First-principles data

Formula; Space group; Case; Method; Remark; Result; measured
orthorhombic NbWMo2S8; Pmm2, orthorhombic; -3% strain applied along the [010] axis; rev-vdW-DF2; -; "longest distance from Nb to its first shell of neighbours 2.452 Å; mean transverse strain 0.146 %"; -
InGa2As3; Pm; Pm order with 44% unlike pairs; LDA; -; energy relative to the Pm order with 50% unlike pairs -1.985 meV/atom; -
tetragonal ZrSi5N8; I-4, tetragonal; -; GFN1-xTB (tight binding); -; lowest optical phonon at the zone centre (negative if imaginary) 108.7 cm⁻¹; -
hexagonal InScO3; P6_3/mmc, hexagonal; -; PBE; -; formation energy -2.48 eV/atom; -
rhombohedral Co3Ge2Se2; R-3m, rhombohedral; +2.4% strain applied along the [0001] axis; PET-OMat-S (machine-learned potential); -; "energy relative to the unstrained cell 2.916 meV/atom; uniaxial stress, positive in tension 2.448 GPa"; -
trigonal GeSe2; P-3m1, trigonal; -; r2SCAN; doubtful: it includes the strain energy of another functional's geometry; energy relative to the I-42d structure 173.6 meV/atom; -
monoclinic Pt3CoGe2Si2; Pm, monoclinic; -; MACE-MPA-0 (machine-learned potential); without LO-TO splitting; highest zone-center phonon 345 cm-1; -
monoclinic ordered Al1.5In0.5O3; Pc, monoclinic; -; SevenNet-0+D3(BJ) (machine-learned potential); -; volume 9.2 Å³/atom; -
trigonal ordered W0.5Mo0.5Se1.75Te0.25; P3m1, trigonal; -; GFN1-xTB (tight binding); -; electron effective mass 0.77 m_e; -
monoclinic BaCO3; C2/m, monoclinic; -; HSE06@PBE; -; calculated smallest direct gap 6.165 eV; -
CaCrSnO5; C2/c; -; r2SCAN; -; largest spin moment on one atom 2.170 μB; -
rhombohedral ordered Ga0.5Al1.5O3; R3, rhombohedral; +3% strain applied along the [0001] axis; PBEsol; doubtful; hole mass (harmonic mean over directions) 1.757 m_e; -
monoclinic CoNi2Cu; P2/m, monoclinic; -; PBEsol; -; formation energy 0.08 eV/atom; -
trigonal SnSi5C6; P3m1, trigonal; -; GFN1-xTB (tight binding); -; bulk modulus 200 GPa; -
orthorhombic IrPtSi2; Pmn2_1, orthorhombic; -; PBE; -; volume 14.9 Å³/atom; -
monoclinic ZrGeSi2O8; C2, monoclinic; -; SevenNet-l3i5+D3(BJ) (machine-learned potential); -; volume 16.0 Å³/atom; -
tetragonal BaZrO2Se; P4/mmm, tetragonal; at 10 GPa; PBEsol; -; volume 17.8 Å³/atom; -
trigonal Ta3Mo2CrN6; P3m1, trigonal; -; PBE; -; density of states within about 0.4 eV of the Fermi level 0.437 states/eV per atom; -
GeSi2N4; I-42d; -; PBEsol; doubtful: it includes the strain energy of another functional's geometry; formation energy -0.83 eV/atom; -
cubic ordered Sr0.5Ca0.5RuO3; Fm-3m, cubic; -; PET-OMat-S (machine-learned potential); -; "longitudinal speed of sound in a polycrystal 6.274 km/s; transverse speed of sound in a polycrystal 3.077 km/s; elastic Debye temperature 446.2 K"; -
D022 TaAl3; I4/mmm; -; r2SCAN; -; volume 15.6 Å³/atom; volume = 15.75 Å³/atom (293 K, diffraction)
SnGeSiN4; Pm; -; PBE; -; "shortest distance from Si to its first shell of neighbours 1.717 Å; longest distance from Si to its first shell of neighbours 1.824 Å"; -
3C-SiC; F-43m; +3% biaxial strain in the (001) plane, other dimensions held; GW (G0W0 from PBEsol); -; calculated band gap 1.96 eV; unstrained SiC (3C, F-43m): band gap = 2.2 eV (bulk)
tetragonal Sr3Ti2SnO9; P4/mmm, tetragonal; -2.4% strain applied along the [001] axis; PBEsol; doubtful; hole mass (harmonic mean over directions) 1.125 m_e; -
Li2TaVO6; R3; -; HSE06+D3(BJ); -; calculated band gap 3.86 eV; -
monoclinic ordered Zr0.25Ti0.75O2; C2/m, monoclinic; -; LDA; -; volume 10.7 Å³/atom; -
cubic BaZn; Pm-3m, cubic; -; PBEsol; -; "density of states within about 0.2 eV of the Fermi level 0.732 states/eV per atom; mean Fermi velocity 6.352 10⁵ m/s; Drude plasma energy (mean over directions) 5.079 eV; resistivity times mean free path, ρλ (mean over directions) 12.94 10⁻¹⁶ Ω m²"; -
orthorhombic K2CuAs; Cmcm, orthorhombic; at 4.5 GPa; PBEsol; -; volume 23.5 Å³/atom; -
monoclinic InCu7O4; C2/m, monoclinic; biaxially strained by -3% in the (001) plane; PBEsol; doubtful: the gap is so narrow that the bands may be crossed or inverted; calculated band gap 0.14 eV; -
hexagonal YSb; P6_3/mmc, hexagonal; -; LDA; doubtful: it includes the strain energy of another functional's geometry; energy relative to the rocksalt structure 87.33 meV/atom; -
hexagonal LuNi5; P6/mmm, hexagonal; biaxially strained by -2.4% in the (11-20) plane; PBEsol; -; volume 12.4 Å³/atom; unstrained LuNi5 (P6/mmm): volume = 13.39 Å³/atom (diffraction)
GeSb2Se2Te2; -; sheet, uniaxial ΔL/L_0 = -2% along the in-plane direction orthogonal to a shortest lattice vector; LDA; -; "energy relative to the unstrained cell 2.416 meV/atom; uniaxial stress, positive in tension -1.921 N/m"; -